According to DFT-PBE, CdHg$_2$Se$_3$ (cadmium mercury selenide) (P3m1) (remark: doubtful) has a second-order elastic constant C$_{13}$ of 29.22 GPa and a second-order elastic constant C$_{33}$ of 70.90 GPa.

At the DFT-PBEsol level, HgZnS$_2$ (mercury zinc sulfide) (P3m1) shows a second-order elastic constant C$_{13}$ of 48.40 GPa, a second-order elastic constant C$_{33}$ of 128.1 GPa and a second-order elastic constant C$_{44}$ of 19.91 GPa.

At the DFT-PBE level, Al$_2$PAs (R3m) shows a second-order elastic constant C$_{13}$ of 37.33 GPa, a second-order elastic constant C$_{33}$ of 149.3 GPa and a second-order elastic constant C$_{44}$ of 38.26 GPa.

At the DFT-PBE level, LuGa$_2$AlO$_6$ (lutetium gallium aluminum oxide) (R3) shows a second-order elastic constant C$_{13}$ of 92.18 GPa, a second-order elastic constant C$_{33}$ of 253.8 GPa, a second-order elastic constant C$_{44}$ of 68.78 GPa, an isotropic Poisson ratio (VRH) of 0.305, an aggregate compressional wave velocity V$_P$ of 6.318 km s⁻¹ and a shear sound speed (polycrystalline) of 3.348 km s⁻¹.

According to DFT-PBEsol, Al$_3$PAs$_2$ (P3m1) has a second-order elastic constant C$_{13}$ of 40.77 GPa, a second-order elastic constant C$_{33}$ of 149.1 GPa and a second-order elastic constant C$_{44}$ of 36.45 GPa.

According to DFT-r2SCAN, BiIn$_2$GaO$_6$ (bismuth indium gallium oxide) (R3) has a second-order elastic constant C$_{13}$ of 120.0 GPa, a second-order elastic constant C$_{33}$ of 207.1 GPa, a second-order elastic constant C$_{44}$ of 57.38 GPa, an isotropic Poisson ratio (VRH) of 0.345, an aggregate compressional wave velocity V$_P$ of 5.619 km s⁻¹ and a shear sound speed (polycrystalline) of 2.734 km s⁻¹.

According to DFT-PBEsol, ZrN (zirconium(III) nitride) (P6$_3$/mmc) (cell parameters taken from NbN) has a second-order elastic constant C$_{13}$ of 276.8 GPa, a second-order elastic constant C$_{33}$ of 724.5 GPa, a second-order elastic constant C$_{44}$ of 191.8 GPa, an isotropic Poisson ratio (VRH) of 0.286, an aggregate compressional wave velocity V$_P$ of 9.120 km s⁻¹ and a shear sound speed (polycrystalline) of 4.993 km s⁻¹. Measurements on unstrained ZrN (Fm-3m) find a Poisson's ratio of 0.25.

According to DFT-PBEsol, Al$_5$As$_2$Sb$_3$ (I$\bar{4}$m2) has a second-order elastic constant C$_{13}$ of 45.21 GPa, a second-order elastic constant C$_{33}$ of 88.29 GPa and a second-order elastic constant C$_{44}$ of 40.60 GPa.

At the rev-vdW-DF2 level, Ta$_2$Si (ditantalum silicide) (Fm$\bar{3}$m) shows a second-order elastic constant C$_{13}$ of 158.6 GPa, a second-order elastic constant C$_{33}$ of 195.3 GPa and a second-order elastic constant C$_{44}$ of 38.27 GPa.

At the DFT-PBEsol level, TaNbC$_2$ (tantalum niobium carbide) (P4/mmm) shows a second-order elastic constant C$_{13}$ of 151.1 GPa, a second-order elastic constant C$_{33}$ of 704.5 GPa, a second-order elastic constant C$_{44}$ of 170.7 GPa, an isotropic Poisson ratio (VRH) of 0.241, an aggregate compressional wave velocity V$_P$ of 7.375 km s⁻¹ and a shear sound speed (polycrystalline) of 4.310 km s⁻¹.

At the DFT-PBEsol level, Ba$_2$VNbO$_6$ (barium vanadium niobium oxide) (P4/mmm) shows a second-order elastic constant C$_{13}$ of 86.99 GPa, a second-order elastic constant C$_{33}$ of 295.8 GPa and a second-order elastic constant C$_{44}$ of 108.5 GPa.

According to PBE+D3(BJ), HfTe2 (P-3m1) has a second-order elastic constant C$_{13}$ of 14.03 GPa, a second-order elastic constant C$_{33}$ of 55.65 GPa and a second-order elastic constant C$_{44}$ of 22.70 GPa.

At the PBE+D3(BJ) level, Ga4TeSeS2 (P3m1) shows a second-order elastic constant C$_{13}$ of 10.66 GPa, a second-order elastic constant C$_{33}$ of 37.91 GPa and a second-order elastic constant C$_{44}$ of 10.23 GPa.

At the vdW-DF-cx level, Cs$_2$FI (R$\bar{3}$m) shows a second-order elastic constant C$_{13}$ of 13.29 GPa, a second-order elastic constant C$_{33}$ of 29.67 GPa and a second-order elastic constant C$_{44}$ of 13.12 GPa.

According to PBE+D3(BJ), Al$_2$TeSe (R3m) has a second-order elastic constant C$_{13}$ of 10.84 GPa, a second-order elastic constant C$_{33}$ of 33.54 GPa, a second-order elastic constant C$_{44}$ of 9.15 GPa and an isotropic Poisson ratio (VRH) of 0.249.

At the DFT (LDA) level, Li$_2$TaNbO$_6$ (lithium tantalum niobium oxide) (R$\bar{3}$) shows a second-order elastic constant C$_{13}$ of 114.9 GPa, a second-order elastic constant C$_{33}$ of 299.0 GPa, a second-order elastic constant C$_{44}$ of 115.3 GPa, an isotropic Poisson ratio (VRH) of 0.235, an aggregate compressional wave velocity V$_P$ of 6.922 km s⁻¹ and a shear sound speed (polycrystalline) of 4.072 km s⁻¹.

At the DFT-PBEsol level, TiMoN (titanium molybdenum nitride) (P3m1) shows a second-order elastic constant C$_{13}$ of 158.9 GPa, a second-order elastic constant C$_{33}$ of 443.1 GPa, a second-order elastic constant C$_{44}$ of 103.7 GPa, a ħω_p (directional average) of 4.896 eV, an ω$_p$ (basal plane) of 4.781 eV and a c-axis unscreened plasma energy of 5.119 eV.

At the DFT-PBEsol level, ZnSiN$_2$ (zinc silicon nitride) (R3m) shows a second-order elastic constant C$_{13}$ of 95.63 GPa, a second-order elastic constant C$_{33}$ of 369.6 GPa, a second-order elastic constant C$_{44}$ of 77.26 GPa, an isotropic Poisson ratio (VRH) of 0.284, an aggregate compressional wave velocity V$_P$ of 8.014 km s⁻¹ and a shear sound speed (polycrystalline) of 4.398 km s⁻¹.

According to DFT-PBEsol, In5AlP3As3 (P3m1) has a second-order elastic constant C$_{13}$ of 35.76 GPa, a second-order elastic constant C$_{33}$ of 120.0 GPa and a second-order elastic constant C$_{44}$ of 27.45 GPa.

At the DFT-PBEsol level, PbTiO2Te (P4mm) shows a second-order elastic constant C$_{13}$ of 67.69 GPa, a second-order elastic constant C$_{33}$ of 107.1 GPa, a second-order elastic constant C$_{44}$ of 21.03 GPa, an isotropic Poisson ratio (VRH) of 0.334, an aggregate compressional wave velocity V$_P$ of 4.461 km s⁻¹ and a shear sound speed (polycrystalline) of 2.226 km s⁻¹.

At the DFT-PBE level, GaVC2 (R3m) shows a second-order elastic constant C$_{13}$ of 94.99 GPa, a second-order elastic constant C$_{33}$ of 269.8 GPa, a second-order elastic constant C$_{44}$ of 48.05 GPa, an isotropic Poisson ratio (VRH) of 0.325, an aggregate compressional wave velocity V$_P$ of 7.109 km s⁻¹ and a shear sound speed (polycrystalline) of 3.617 km s⁻¹.

At the DFT-r2SCAN level, wurtzite boron monophosphide (P6$_3$mc) shows a second-order elastic constant C$_{13}$ of 21.06 GPa, a second-order elastic constant C$_{33}$ of 477.3 GPa, a second-order elastic constant C$_{44}$ of 143.8 GPa, an isotropic Poisson ratio (VRH) of 0.119, an estimated Vickers hardness (empirical correlation) of 26.27 GPa and an aggregate compressional wave velocity V$_P$ of 11.64 km s⁻¹. As measured, BP (F-43m) has a Poisson's ratio of 0.19 and a Vickers hardness of 28 GPa (polycrystal, load 10 N, Vickers microhardness).

According to DFT-PBEsol, HfNbN2 (P-6m2) has a second-order elastic constant C$_{13}$ of 161.2 GPa, a second-order elastic constant C$_{33}$ of 609.9 GPa, a second-order elastic constant C$_{44}$ of 151.1 GPa, an isotropic Poisson ratio (VRH) of 0.257, an aggregate compressional wave velocity V$_P$ of 6.901 km s⁻¹ and a shear sound speed (polycrystalline) of 3.946 km s⁻¹.

At the DFT-PBE level, ScInO$_3$ (scandium indium oxide) (R$\bar{3}$c) shows a second-order elastic constant C$_{13}$ of 80.79 GPa, a second-order elastic constant C$_{33}$ of 171.6 GPa, a second-order elastic constant C$_{44}$ of 59.79 GPa, an isotropic Poisson ratio (VRH) of 0.322, an aggregate compressional wave velocity V$_P$ of 6.325 km s⁻¹ and a shear sound speed (polycrystalline) of 3.243 km s⁻¹.

According to PBE+D3(BJ), Al4Se3S (P3m1) has a second-order elastic constant C$_{13}$ of 9.64 GPa, a second-order elastic constant C$_{33}$ of 35.66 GPa, a second-order elastic constant C$_{44}$ of 8.92 GPa and an isotropic Poisson ratio (VRH) of 0.247.

At the DFT-PBEsol level, intermetallic NiCuAl$_2$ (P4/mmm) shows a second-order elastic constant C$_{13}$ of 132.0 GPa, a second-order elastic constant C$_{33}$ of 182.5 GPa, a second-order elastic constant C$_{44}$ of 117.7 GPa, a ħω_p (directional average) of 6.631 eV, an ω$_p$ (basal plane) of 6.889 eV and a c-axis unscreened plasma energy of 6.081 eV.

At the DFT-PBEsol level, K$_4$Cl$_3$Br (R$\bar{3}$m) shows a second-order elastic constant C$_{13}$ of 13.53 GPa, a second-order elastic constant C$_{33}$ of 25.69 GPa and a second-order elastic constant C$_{44}$ of 13.85 GPa.

According to PBE+D3(BJ), Al$_2$SeS (P$\bar{6}$m2) has a second-order elastic constant C$_{13}$ of 9.61 GPa, a second-order elastic constant C$_{33}$ of 37.44 GPa, a second-order elastic constant C$_{44}$ of 8.65 GPa and an isotropic Poisson ratio (VRH) of 0.251.

According to DFT-PBEsol, In$_2$Ga$_3$AlP$_6$ (indium gallium aluminum phosphide) (P3m1) has a second-order elastic constant C$_{13}$ of 40.92 GPa, a second-order elastic constant C$_{33}$ of 157.1 GPa, a second-order elastic constant C$_{44}$ of 37.68 GPa, an isotropic Poisson ratio (VRH) of 0.267, an estimated Vickers hardness (empirical correlation) of 6.455 GPa and an aggregate compressional wave velocity V$_P$ of 5.712 km s⁻¹.

At the DFT-PBEsol level, ZrVC$_2$ (zirconium vanadium carbide) (P4/mmm) shows a second-order elastic constant C$_{13}$ of 112.8 GPa, a second-order elastic constant C$_{33}$ of 563.4 GPa, a second-order elastic constant C$_{44}$ of 161.4 GPa, an isotropic Poisson ratio (VRH) of 0.219, an aggregate compressional wave velocity V$_P$ of 8.834 km s⁻¹ and a shear sound speed (polycrystalline) of 5.300 km s⁻¹.

According to DFT-r2SCAN, TaVC2 (P4/mmm) has a second-order elastic constant C$_{13}$ of 140.7 GPa, a second-order elastic constant C$_{33}$ of 686.5 GPa and a second-order elastic constant C$_{44}$ of 193.4 GPa.

At the DFT (LDA) level, Al$_4$Bi$_2$AsSb (P$\bar{4}$2m) shows a second-order elastic constant C$_{13}$ of 40.29 GPa, a second-order elastic constant C$_{33}$ of 84.51 GPa, a second-order elastic constant C$_{44}$ of 39.52 GPa, an isotropic Poisson ratio (VRH) of 0.261, an aggregate compressional wave velocity V$_P$ of 4.244 km s⁻¹ and a shear sound speed (polycrystalline) of 2.414 km s⁻¹.